Calculated properties

Compound, Space group, Case, Method, Remark, Result, observed
zincblende SnGe, -, (001) plane strained biaxially by -3%, r2SCAN, -, density 5.728 g/cm³; average nearest-neighbour interatomic distance 2.623 Å; d_min(Sn–first shell) 2.623 Å; d_max from Sn to its first coordination shell 2.623 Å; (001) out-of-plane strain 2.493 %, -
SrZn2Sb2, P-3m1, (0001) plane strained biaxially by +1.5%, PBE+D3(BJ), -, calculated bandgap energy 0.00 eV, "unstrained SrZn2Sb2 (P-3m1): band gap 0.27 eV (polycrystal, thermal gap from the Seebeck maximum)"
zincblende aluminum arsenide, -, -2% uniaxial strain parallel to [111], GW (G₀W₀@PBE), -, calculated minimum vertical band gap 2.637 eV, "unstrained AlAs (F-43m): smallest direct gap 3.1 eV (300 K, at Gamma)"
CaAgTeF, P4/nmm, -, WC, -, electron effective mass m* 0.22 m_e, -
ZrN (zirconium mononitride), Fm-3m, at the lattice parameters of ZrC, PBEsol, -, electron-phonon coupling constant λ 0.847; electron mean free path at 300 K 4.422 nm, unstrained ZrN (Fm-3m): electron–phonon coupling constant 0.67
berndtite (tin(IV) sulfide), P-3m1, -, PBE+D3(BJ), -, calculated minimum vertical band gap 1.681 eV, smallest direct gap 2.88 eV (optical measurement)
rocksalt potassium chloride, Fm-3m, under an applied pressure of 8 GPa, LDA, doubtful, isotropically averaged linear thermal expansion coefficient (TEC) at 300 K 9.862 ×10⁻⁶ K⁻¹; Grüneisen parameter at 300 K 1.060, "KCl (Fm-3m) at ambient pressure: linear thermal expansion coefficient 36.6 10⁻⁶/K (300 K), Grüneisen parameter 1.39"
rocksalt scandium monosulfide, Fm-3m, (111) plane strained biaxially by +2%, r2SCAN, -, DOS within ~0.2 eV of E_F 0.519 states/eV per atom; ⟨v_F⟩ 7.286 10⁵ m/s; free-carrier plasma energy averaged over all directions 6.488 eV; unscreened plasma energy in the basal plane 6.471 eV; unscreened plasma frequency along c 6.522 eV; mean ρ_0 × λ over crystal directions 9.027 10⁻¹⁶ Ω m², -
RbYTe2, R-3m, -, PBEsol, -, θ_D^el 189.9 K, -
YAl2, Fd-3m, -, PBE, -, DOS within ~0.2 eV of E_F 0.588 states/eV per atom, -
TiS2, I41/amd, -, r2SCAN, doubtful, DOS within ~0.2 eV of E_F 0.081 states/eV per atom, -
CaAl2C2, P-3m1, -, r2SCAN, -, directional harmonic mean hole mass ⟨1/m_h*⟩⁻¹ 0.472 m_e, -
SiSn, P-6m2, -, HSE06@PBE, -, calculated bandgap energy 0.59 eV, -
NaCl-type barium sulphide, -, (001) plane strained biaxially by -1%, GLLB-SC, doubtful, electron effective mass m* 0.45 m_e, -
KF, Fm-3m, -, PBEsol, -, V/N 18.5 Å³/atom, volume 19.11 Å³/atom (diffraction)
cubic sodium sulphide, -, -, HSE06@PBE, -, calculated bandgap energy 3.48 eV, -
SrMgO2, P4/mmm, -, PBEsol, -, θ_D^el 567.0 K, -
C15 TaV2, -, (001) plane strained biaxially by +3%, PBE, -, DOS within ~0.2 eV of E_F 1.179 states/eV per atom, -
Ru2CuNi, P3m1, -, PBEsol, -, "lowest zone-centre optic mode frequency (negative when imaginary) 104.4 cm⁻¹; phonon-induced electrical resistivity parallel to the basal plane at 300 K 14.63 uOhm cm; ρ_c (phonon-limited, 300 K) 17.05 uOhm cm; electron-phonon coupling constant λ 0.369; electron mean free path at 300 K 5.453 nm", -
B2 ScMg, Pm-3m, -, LDA, -, bulk modulus B 56 GPa, -
ScPd, Pm-3m, -, LDA, -, V/N 16.8 Å³/atom, volume 17.69 Å³/atom (diffraction)
2H-copper gallium oxide, P63/mmc, -, PET-MAD-S 1.6 (machine-learned potential), -, V/N 10.9 Å³/atom, CuGaO2 (R-3m): volume 11.32 Å³/atom (diffraction)
W3Mo, P42/mmc, -, r2SCAN, -, DOS within ~0.2 eV of E_F 0.370 states/eV per atom, -
HfSiC2, P3m1, -, MACE-MPA-0 (machine-learned potential), doubtful: it relaxed to a cell whose proportions differ from the given one's by over 8%, V/N 13.0 Å³/atom, -